PET-MAD-S 1.6 (machine-learned potential) gives In2AlPAs2 in No. 119 a heat of formation of -0.45 eV atom⁻¹.
LDA predicts that Fe2AgCo in No. 65 (remark: doubtful: it includes the strain energy of another functional's geometry) has a heat of formation of 0.32 eV atom⁻¹.
MACE-MPA-0 (machine-learned potential) predicts that GeHfO4 in No. 14 has a heat of formation of -2.68 eV atom⁻¹.
rev-vdW-DF2 gives SnSi3C2Ge2 in P3m1 a heat of formation of 0.17 eV atom⁻¹.
PET-OMAD-S (machine-learned potential) gives Zn2HgS2Te in P3m1 a heat of formation of -0.43 eV atom⁻¹.
r2SCAN predicts that BiSb in No. 225 has a heat of formation of 0.05 eV atom⁻¹.
r2SCAN predicts that IrNiSi in No. 216 has a heat of formation of 0.01 eV atom⁻¹.
PBE gives NbWSSe3 in No. 156 (remark: doubtful: it includes the strain energy of another functional's geometry) a heat of formation of -0.73 eV atom⁻¹.
PBEsol gives B20 CoSi (remark: doubtful: it includes the strain energy of another functional's geometry) a heat of formation of -0.71 eV atom⁻¹. Measurements on it find a formation enthalpy of -0.5203 eV/atom (298 K).
PBEsol predicts that an isolated sheet of ReNbS2Te2 has a heat of formation of -0.55 eV atom⁻¹.
PBEsol gives ordered Ba0.5Sr0.5Hf0.5Ti0.5O3 in No. 216 a heat of formation of -3.36 eV atom⁻¹.
MACE-MPA-0+D3(BJ) (machine-learned potential) gives InGa5P6 in No. 8 a heat of formation of -0.35 eV atom⁻¹.
r2SCAN predicts that ordered Cd0.5Hg0.5S in No. 187 (remark: doubtful: it includes the strain energy of another functional's geometry) has a heat of formation of -0.28 eV atom⁻¹.
PBEsol gives Mg3CdZn2Te6 in No. 156 a heat of formation of -0.59 eV atom⁻¹.
PBEsol gives CaMnO3 in No. 148 a heat of formation of -2.36 eV atom⁻¹. When CaMnO3 (Pnma) is measured, the formation enthalpy is -1238 kJ/mol (powder).
LAK predicts that Pd2GeAl in No. 21 (remark: doubtful: it includes the strain energy of another functional's geometry) has a heat of formation of -0.26 eV atom⁻¹.
PBE predicts that WMo3N4 in C2/m has a heat of formation of -0.34 eV atom⁻¹.
PW91 gives ordered Nb0.25Ta0.75O2 in No. 71 (remark: doubtful: it includes the strain energy of another functional's geometry) a heat of formation of -2.62 eV atom⁻¹.
SevenNet-0 (machine-learned potential) predicts that YGe2SbTe5 in No. 156 (P3m1 ordered phase, 10% dissimilar pairs) (remark: doubtful: it includes the strain energy of another functional's geometry) has a heat of formation of -0.46 eV atom⁻¹.
SevenNet-0 (machine-learned potential) predicts that InBAsSb in No. 6 has a heat of formation of 0.17 eV atom⁻¹.
PET-MAD-S 1.6 (machine-learned potential) gives MgCdS2 in P4/mmm a heat of formation of -1.21 eV atom⁻¹.
r2SCAN+rVV10 predicts that Sn8SiC in Imm2 has a heat of formation of 0.39 eV atom⁻¹.
PBE predicts that ordered Ba0.5Sr0.5NbO3 in No. 225 (remark: doubtful: it includes the strain energy of another functional's geometry) has a heat of formation of -2.81 eV atom⁻¹.
PET-OMat-S (machine-learned potential) gives KNaPb7 in No. 156 a heat of formation of -0.08 eV atom⁻¹.
RPBE predicts that ordered Zr0.5Hf0.5MoSi2 in No. 25 (remark: doubtful: it includes the strain energy of another functional's geometry) has a heat of formation of -0.32 eV atom⁻¹.
SevenNet-0 (machine-learned potential) gives HgGaSn2O6 in No. 146 a heat of formation of -1.32 eV atom⁻¹.
optB88-vdW gives TaS2 in No. 12 a heat of formation of -1.30 eV atom⁻¹. When TaS2 (phase not stated) is measured, the formation enthalpy is -84.6 kcal/mol (298 K).
PBEsol gives Bi2ScAlO6 in No. 146 a heat of formation of -2.33 eV atom⁻¹.
PET-MAD-S 1.6 (machine-learned potential) gives MoSiC2 in P3m1 a heat of formation of 0.14 eV atom⁻¹.
PBE gives ordered Cs0.5K0.5I in No. 164 a heat of formation of -1.60 eV atom⁻¹.
PBE gives SnSi5 in No. 10 a heat of formation of 0.09 eV atom⁻¹.
PET-OMat-S (machine-learned potential) gives ordered Ta0.5Nb0.5P in No. 187 a heat of formation of -0.96 eV atom⁻¹.